DFT results

Within DFT-PBEsol, titanium vanadium boride (TiVB3) (Cmcm) is found to have a calculated band gap of 0.00 eV.
Within r²SCAN+rVV10, Ac2SiCl2 (P-3m1) is found to have a volume of 31.4 Å³ per atom.
Within DFT-r2SCAN, the (01-15) facet of Y2Ru3Ir intermetallic (R-3m) is found to have a surface energy of 2.05 J/m².
Within SCAN, Ru3Nb4O14 (P42/mnm) (remark: the magnetic order is undecided) is found to have a largest atomic moment of 0.62 μB, a magnetisation of 0.10 T and a size of the spin polarisation at Fermi level of 100 %.
TbPdIn intermetallic (P-62m) was studied in DFT-r2SCAN, where its bulk modulus equals 95 GPa.
The (102) surface of V6TcRh (I4/mmm) was studied in DFT-r2SCAN, where its surface energy equals 3.32 J/m².
Within DFT-r2SCAN, zirconium niobium carbide (ZrNb2C3) (Immm) is found to have a formation energy of -0.77 eV per atom.
sodium iridium silicide (NaIrSi2) (Cmcm) was studied in DFT-r2SCAN, where its density equals 6.33 g/cm³, its energy above competing phases equals 93 meV/atom, its cohesive energy equals 4.74 eV/atom and its states at Fermi level equals 0.30 per eV per atom.
The (1 1 1) facet of scandium digermanide (Cmcm) was studied in DFT-r2SCAN, where its work function equals 4.14 eV.
The (1 1 -2) facet of nickel boride (Ni21B20) (C2/m) (ISPIN = 1) was studied in DFT-r2SCAN, where its work function equals 5.25 eV.
The (1 1 2) facet of YPd4AgHg intermetallic (I-4m2) was studied in DFT-r2SCAN, where its surface energy equals 1.05 J/m².
The (111) surface of SrRhGe3 (Cmmm) was studied in DFT-r2SCAN, where its surface energy equals 0.87 J/m².
Ca3Sc2Si3O12 (Ia-3d) was studied in PBEsol ΔSCF, scaled to measurement, where its estimated energy of Ce³⁺'s lowest 4f-5d absorption equals 2.62 eV.
scandium gallium oxide (ScGaO3) (C2/m) was studied in DFT-HSE06, where its calculated least direct gap equals 5.33 eV, its calculated band gap with spin-orbit coupling equals 5.33 eV, its density equals 4.58 g/cm³ and its energy above competing phases equals -10 meV/atom.
Within DFT-r2SCAN, hafnium osmium oxide (Hf15OsO32) (P1) is found to have a bulk modulus of 219 GPa.
Within r²SCANh, ErB3C3 (P-62m) (remark: 4f moments left out) is found to have a net magnetic moment of 0.00 μB per atom.
The (1 1 0) facet of Ca3Pd4Pb13 intermetallic (Pm-3n) (slab: large) was studied in RPBE, where its adsorption energy of H by RPBE equals 0.20 eV, its adsorption energy of CO by RPBE equals -0.59 eV and its adsorption energy of H less that of CO by RPBE equals 0.79 eV.
Within DFT-r2SCAN, LiNi2Ga3 intermetallic (P4/mmm) is found to have a formation energy of -0.34 eV per atom.
Within r²SCAN+rVV10, Ba3Ge4Te (I4/mcm) is found to have a net magnetic moment of 0.00 μB per atom.
Interstitial H (H_i) in Ba6Mg19Al4 intermetallic (R3m) was studied in DFT-r2SCAN, where its binding energy of one added H atom equals 1.02 eV, its volume that one added H atom takes up equals -10.0 Å³ and its change of the cell's net moment with one H atom added equals -0.90 μB.
Within r²SCAN+rVV10, lithium barium antimonide (Li4BaSb2) (R-3m) is found to have a shear modulus of 26 GPa and a Young's modulus of 60 GPa.
Within HSE06+D3, Cs3LiAg2TeS2 (Cmcm) is found to have a net magnetic moment of 0.00 μB per atom.
V3Pd25In4 intermetallic (Fm-3m) was studied in DFT-r2SCAN, where its bulk modulus equals 171 GPa.
Within r²SCAN+U, NaTi7V7O28S (P1) is found to have a formation energy of -2.72 eV per atom.